compound  space group  case  functional  remark  result  measured
Co₄Sc₃Ta  P4/mmm, no. 123  +1% biaxial strain parallel to (001)  DFT (r2SCAN)  -  density of states within about 0.2 eV of the Fermi level 0.895 states/eV per atom; energy relative to the unstrained cell 1.952 meV/atom; mean in-plane stress, positive in tension 2.237 GPa  -
Ge₈Ir₆MoW  R3, no. 146  -  MACE-MPA-0 (machine-learned potential)  -  bulk modulus 65 GPa  -
As₄Se₇Sn  P3̄m1, no. 164  -  r²SCAN+rVV10  -  volume 23.6 Å³/atom  -
Co₆GeNi  P6̄m2, no. 187  -  DFT (r2SCAN)  -  volume 11.0 Å³/atom  -
AlMg₂Y₃  P3̄m1, no. 164  with the lattice vectors of Mg₂Y₃In  hybrid DFT (HSE06)  -  density of states within about 0.2 eV of the Fermi level 0.673 states/eV per atom  -
C₆H₇N₃O₃  P2₁/c, no. 14  +1.6% biaxial strain parallel to (001)  rVV10  -  volume 9.1 Å³/atom  unstrained C6H7N3O3 (P21/c): volume 8.66 Å³/atom (120 K, diffraction)
MnPd₆Ta  P4/mmm, no. 123  at 10 GPa  hybrid DFT (HSE06)  -  density of states within about 0.2 eV of the Fermi level 0.202 states/eV per atom; spin polarisation near the Fermi level 17.23 %; largest spin moment on one atom 4.441 μB  -
Ba₂HfOS₃  Immm, no. 71  -0.5% biaxial strain parallel to (001)  GW (G0W0@r²SCAN)  -  computed band gap 3.05 eV  -
PScTe  P4/nmm, no. 129  -  r²SCAN+SOC  -  volume 23.1 Å³/atom  -
SrMn7O12  Im-3  -3% biaxial strain in the (001) plane, other dimensions held  DFT (PBEsol)  doubtful: two programs disagree under PBEsol  density of states within about 0.4 eV of the Fermi level 0.534 states/eV per atom; spin polarisation near the Fermi level -30.87 %  -
IrMo₂Pt₅  Amm2, no. 38  -2% biaxial strain parallel to (001)  DFT (r2SCAN)  -  lattice constant a 4.494 Å; lattice constant b 5.390 Å; lattice constant c 9.799 Å; density 19.02 g/cm³; mean distance to the nearest neighbour 2.676 Å; shortest distance from Mo to its first shell of neighbours 2.695 Å  -
CsGa6  Pm-3m  -  SevenNet-l3i5 (machine-learned potential)  -  volume 34.7 Å³/atom  -